{"formula": "Na3POS3", "sg": "Cmc21", "case": "neutral native oxygen interstitial, calculated in a cell of 32 atoms", "xc": "HSE", "computed maximum gap around the Fermi energy [eV]": 4.173, "computed electronic gap between occupied and empty levels [eV]": 4.173}
{"formula": "Cs3ZnH5", "sg": "I4/mcm", "xc": "B3LYP", "computed maximum gap around the Fermi energy [eV]": 4.344, "computed electronic gap between occupied and empty levels [eV]": 4.344}
{"formula": "Pb6STe5", "sg": "P-1", "case": "neutral lead vacancy (next to 2 S and 4 Te), calculated in a cell of 24 atoms", "xc": "HSE", "computed maximum gap around the Fermi energy [eV]": 1.127, "computed electronic gap between occupied and empty levels [eV]": 0.000}
{"formula": "rhombohedral LaGaO3", "sg": "R-3c", "case": "molybdenum on the gallium site, sublattice concentration 1/8", "experimental value": "undoped LaGaO3 (Pnma): band gap 4.4 eV", "xc": "r²SCAN", "computed maximum gap around the Fermi energy [eV]": 2.325, "computed electronic gap between occupied and empty levels [eV]": 1.907}
{"formula": "ordered CdS0.5Se0.5", "sg": "P-4m2", "case": "bromine on the selenium site, sublattice concentration 1/8", "xc": "HSE", "computed maximum gap around the Fermi energy [eV]": 1.599, "computed electronic gap between occupied and empty levels [eV]": 0.000}
{"formula": "delafossite ScCuO2", "sg": "R-3m", "case": "Rh substituting for Sc, 1 in 7", "experimental value": "undoped ScCuO2 (3-layer polytype, R-3m): optical gap 3.88 eV (powder, UV-vis absorption spectra)", "xc": "r²SCAN", "computed maximum gap around the Fermi energy [eV]": 2.034, "computed electronic gap between occupied and empty levels [eV]": 2.034}
{"formula": "MgLaNO", "sg": "Pca21", "xc": "GGA-PBEsol", "computed maximum gap around the Fermi energy [eV]": 1.490, "computed electronic gap between occupied and empty levels [eV]": 1.490}
{"formula": "TlGaF6", "sg": "R-3", "case": "neutral gallium vacancy, calculated in a cell of 32 atoms", "xc": "DFT-LDA", "remark": "doubtful", "computed maximum gap around the Fermi energy [eV]": 1.394}
{"formula": "CsClF2", "sg": "Pnnm", "case": "neutral fluorine vacancy, calculated in a cell of 32 atoms", "xc": "HSE", "remark": "doubtful", "computed maximum gap around the Fermi energy [eV]": 3.353}
{"formula": "Ba3CaTe4", "sg": "Cmmm", "case": "Sb substituting for Te (next to 5 Ba and 1 Ca), 1 in 16", "xc": "DD-r²SCANH", "remark": "doubtful", "computed maximum gap around the Fermi energy [eV]": 1.145}
{"formula": "ordered PbSnSe0.5Te1.5", "sg": "R-3m", "xc": "r²SCAN", "computed maximum gap around the Fermi energy [eV]": 0.455, "computed electronic gap between occupied and empty levels [eV]": 0.455}
{"formula": "AgAlSiTe4", "sg": "I-4", "xc": "DSH", "computed maximum gap around the Fermi energy [eV]": 2.041, "computed electronic gap between occupied and empty levels [eV]": 2.041}
{"formula": "K2LiBO3", "sg": "P1", "xc": "B1WC", "computed maximum gap around the Fermi energy [eV]": 5.217, "computed electronic gap between occupied and empty levels [eV]": 5.217}
{"formula": "W3Se2Te4", "sg": "P-6m2", "case": "neutral Te vacancy (site 1 of 2), 36-atom cell", "xc": "HSE", "computed maximum gap around the Fermi energy [eV]": 0.442, "computed electronic gap between occupied and empty levels [eV]": 0.442}
{"formula": "Sr2SnO4", "sg": "P42/ncm", "case": "Ba substituting for Sr, 1 in 8", "experimental value": "undoped Sr2SnO4 (Cmce): optical gap 4.6 eV (roughly, at an unstated temperature, by optical absorption)", "xc": "GAM", "computed maximum gap around the Fermi energy [eV]": 3.012, "computed electronic gap between occupied and empty levels [eV]": 3.012}
{"formula": "AgCu2PS4", "sg": "Pmn21", "case": "C substituting for P, 12.5% C", "xc": "vdW-DF2", "computed maximum gap around the Fermi energy [eV]": 1.189, "computed electronic gap between occupied and empty levels [eV]": 0.000}
{"formula": "InAl2BP4", "sg": "R3m", "case": "gallium on the aluminum site (site 1 of 2), sublattice concentration 1/8", "xc": "HSE", "computed maximum gap around the Fermi energy [eV]": 0.881, "computed electronic gap between occupied and empty levels [eV]": 0.881}
{"formula": "AgCl", "sg": "R3m", "experimental value": "AgCl (Fm-3m): band gap 3.25 eV", "xc": "MS0", "computed maximum gap around the Fermi energy [eV]": 1.521, "computed electronic gap between occupied and empty levels [eV]": 1.521}
{"formula": "MgScGaS4", "sg": "Imma", "case": "tellurium on the sulfur site (next to 1 Ga, 1 Mg and 2 Sc), sublattice concentration 1/16", "xc": "LC-ωPBE", "computed maximum gap around the Fermi energy [eV]": 5.561, "computed electronic gap between occupied and empty levels [eV]": 5.561}
{"formula": "CsGeBiBr6", "sg": "P312", "xc": "B3PW91", "computed maximum gap around the Fermi energy [eV]": 3.982, "computed electronic gap between occupied and empty levels [eV]": 3.982}
{"formula": "Cd5HgS3Se3", "sg": "Cm", "case": "zinc on the cadmium site (site 1 of 5), sublattice concentration 1/15", "xc": "TM", "computed maximum gap around the Fermi energy [eV]": 0.715, "computed electronic gap between occupied and empty levels [eV]": 0.715}
{"formula": "ordered Cd0.75Zn0.25S", "sg": "P-4m2", "case": "mercury on the cadmium site (site 2 of 2), sublattice concentration 1/12", "xc": "HSE12", "computed maximum gap around the Fermi energy [eV]": 2.456, "computed electronic gap between occupied and empty levels [eV]": 2.456}
{"formula": "CdIn2O4", "sg": "I41/amd", "case": "arsenic on the indium site, sublattice concentration 1/8", "xc": "HSE", "computed maximum gap around the Fermi energy [eV]": 1.253, "computed electronic gap between occupied and empty levels [eV]": 1.253}
{"formula": "KYIn2I6", "sg": "R3", "case": "neutral I vacancy (4-fold site), 30-atom cell", "xc": "DSH", "remark": "doubtful", "computed maximum gap around the Fermi energy [eV]": 2.097}